Simulation summary

At the vdW-DF2 level, the (11-20) surface plane of CuCrS2 (copper chromium disulfide) (space group R3m) (6.9 Å thin film) shows a largest local spin magnetic moment μ_spin of 3.080 μB. According to DFT (r2SCAN), MnSnSbAsO8 (space group Cm) has a largest local spin magnetic moment μ_spin of 4.456 μB. At the DFT (PBE) level, BaSrNiWO6 (space group F-43m) shows a largest local spin magnetic moment μ_spin of 1.656 μB. According to DFT (LDA), the neutral N vacancy (next to 3 Ga and 1 In) in InGa2Al2N5 (space group Cm) (30-atom simulation cell) has a largest local spin magnetic moment μ_spin of 0.195 μB. According to AM05+U, eskolaite (chromium(III) oxide) has a largest local spin magnetic moment μ_spin of 2.977 μB. As measured, it has an ordered moment of 2.48 μB (for Cr, spherical neutron polarimetry). At the SCAN level, an In substitutional on Sn in SnGeO4 (space group P2_1/c) (25% In substitution) shows a largest local spin magnetic moment μ_spin of 0.152 μB. According to DFT (PBEsol), the tetragonal molybdenum dioxide (100) surface (4.6 Å thin film) (remark: doubtful) has a largest local spin magnetic moment μ_spin of 0.560 μB. According to AM05, the neutral Sn vacancy in MoSn2 (space group P6_222) (27-atom simulation cell) has a largest local spin magnetic moment μ_spin of 0.014 μB. At the DFT (PBEsol) level, Li3Fe3TeO8 (space group R-3m) shows a largest local spin magnetic moment μ_spin of 3.743 μB. According to DFT (PBE), Li2VAlO4 (space group Pmmn) has a largest local spin magnetic moment μ_spin of 2.027 μB. At the DFT (LDA) level, a N substitutional on O (site 1 of 4) in Mg4CdCuO6 (space group P2/m) (8.33% N substitution) shows a largest local spin magnetic moment μ_spin of 0.631 μB. At the DFT (r2SCAN) level, the NaCoOTe (11-20) surface (space group R3m) (9.8 Å thin film) (remark: doubtful: the cells may differ in a second way, such as a distortion that only some of them made, so their differences needn't come from the stated change) shows a largest local spin magnetic moment μ_spin of 2.153 μB. At the DFT (PBEsol) level, R-phase BFO shows a largest local spin magnetic moment μ_spin of 3.389 μB. In experiments on BiFeO3 (R3c), the ordered moment is 3.7 μB (perovskite, for Fe, neutron diffraction). At the HSEsol level, Sr3Ti2RuO9 (space group P-3m1) shows a largest local spin magnetic moment μ_spin of 1.146 μB. According to r2SCAN+rVV10, a Cl substitutional on O in tetragonal scheelite BVO (6.25% Cl substitution) (remark: doubtful: differences from other cells or methods may come from unequal k-meshes, smearings or other settings) has a largest local spin magnetic moment μ_spin of 0.685 μB. According to DFT (PBEsol), MgFeF4 (space group Cmmm) has a largest local spin magnetic moment μ_spin of 3.418 μB. At the DFT (PBEsol) level, Sb2MnFeO6 (space group R3) (remark: not the ground state) shows a largest local spin magnetic moment μ_spin of 3.474 μB. At the DFT (r2SCAN) level, rhombohedral chromium(III) bromide shows a largest local spin magnetic moment μ_spin of 3.046 μB. Measurements on it find an ordered moment of 2.74 μB (for Cr, extrapolated to 0 K, by neutron diffraction, on a powder). At the DFT (PBEsol) level, a Cl substitutional on O in calcite lutetium borate (space group R-3c) (5.56% Cl substitution) (remark: doubtful: the cell's symmetry or starting geometry may have kept it from a lower structure) shows a largest local spin magnetic moment μ_spin of 0.247 μB. At the DFT (LDA) level, a neutral Mg-on-S antisite (next to 6 Mg) in Mg5ZnS6 (space group C2/m) (24-atom cell) shows a largest local spin magnetic moment μ_spin of 0.004 μB. At the PBE+D3 level, a neutral native Mg interstitial in SrMg2Bi2 (space group P-3m1) (30-atom simulation cell) shows a largest local spin magnetic moment μ_spin of 0.000 μB. According to TPSS, a two-dimensional crystal of CoCl2 (cobalt(II) chloride) (space group P-3m1) (N = 2 layers) has a largest local spin magnetic moment μ_spin of 2.544 μB. According to DFT (r2SCAN), CuFeHf2O6 (space group R3) has a largest local spin magnetic moment μ_spin of 3.890 μB. According to RPBE, V2CoNiSiGe (space group I2_12_12_1) has a largest local spin magnetic moment μ_spin of 0.423 μB.